{"compound": "molybdenum(IV) selenide", "system": "two-dimensional crystal", "method": "LDA", "remark": "without LO-TO splitting", "maximum zone-center phonon frequency (no LO-TO splitting) [1/cm]": 361}
{"compound": "In3GaP4", "space_group": "Amm2", "system": "+1.12% shear strain between [100] and [010]", "method": "MACE-MPA-0 (machine-learned potential)", "remark": "without LO-TO splitting", "maximum zone-center phonon frequency (no LO-TO splitting) [1/cm]": 333}
{"compound": "tetragonal Na₃Cl₂Br", "space_group": "I4/mmm", "system": "(110) in-plane biaxial strain of +3%, no out-of-plane cell relaxation", "method": "GGA-PBEsol", "remark": "without LO-TO splitting", "maximum zone-center phonon frequency (no LO-TO splitting) [1/cm]": 189}
{"compound": "Mg2HgZnS4", "space_group": "P4mm", "method": "GGA-PBEsol", "remark": "without LO-TO splitting", "maximum zone-center phonon frequency (no LO-TO splitting) [1/cm]": 301}
{"compound": "rhombohedral Fe₃Mn", "space_group": "R3̄m", "method": "MEAM (force field)", "remark": "without LO-TO splitting", "maximum zone-center phonon frequency (no LO-TO splitting) [1/cm]": 277}
{"compound": "cubic HgCd₃Se₄", "space_group": "P4̄3m", "method": "GGA-PBEsol", "remark": "without LO-TO splitting", "maximum zone-center phonon frequency (no LO-TO splitting) [1/cm]": 184}
{"compound": "tetragonal PtBaSi₃", "space_group": "I4mm", "system": "-0.5% [001] uniaxial strain", "method": "PET-MAD-S 1.6 (machine-learned potential)", "remark": "without LO-TO splitting", "maximum zone-center phonon frequency (no LO-TO splitting) [1/cm]": 341}
{"compound": "rock-salt niobium(IV) carbide", "system": "pressure: 3 GPa", "method": "CHGNet 0.3.0 (machine-learned potential)", "remark": "without LO-TO splitting", "maximum zone-center phonon frequency (no LO-TO splitting) [1/cm]": 154, "observed": "NbC (Fm-3m) at ambient pressure: zone-centre TO phonon 17 THz (zone-centre optical mode, TO and LO not distinguished)"}
{"compound": "tetragonal tin(IV) oxide", "space_group": "P4₂/mnm", "system": "constrained to the WO₂ lattice", "method": "r²SCAN", "remark": "without LO-TO splitting", "maximum zone-center phonon frequency (no LO-TO splitting) [1/cm]": 852, "observed": "unstrained SnO2 (rutile, P42/mnm): highest zone-centre phonon 779.2 cm⁻¹ (powder, Raman)"}
{"compound": "rutile MgF2", "space_group": "P42/mnm", "system": "-2.4% biaxial strain in the (001) plane", "method": "PBE+D3", "remark": "without LO-TO splitting", "maximum zone-center phonon frequency (no LO-TO splitting) [1/cm]": 532, "observed": "unstrained MgF2 (P42/mnm): highest zone-centre phonon 515 cm⁻¹ (polarized Raman scattering at room temperature)"}
{"compound": "arsenic(III) telluride", "system": "two-dimensional crystal", "method": "GGA-PBEsol", "remark": "without LO-TO splitting", "maximum zone-center phonon frequency (no LO-TO splitting) [1/cm]": 211}
{"compound": "cubic titanium(IV) carbide", "system": "(111)-plane biaxial strain: +2%", "method": "PET-OMat-S (machine-learned potential)", "remark": "without LO-TO splitting", "maximum zone-center phonon frequency (no LO-TO splitting) [1/cm]": 447}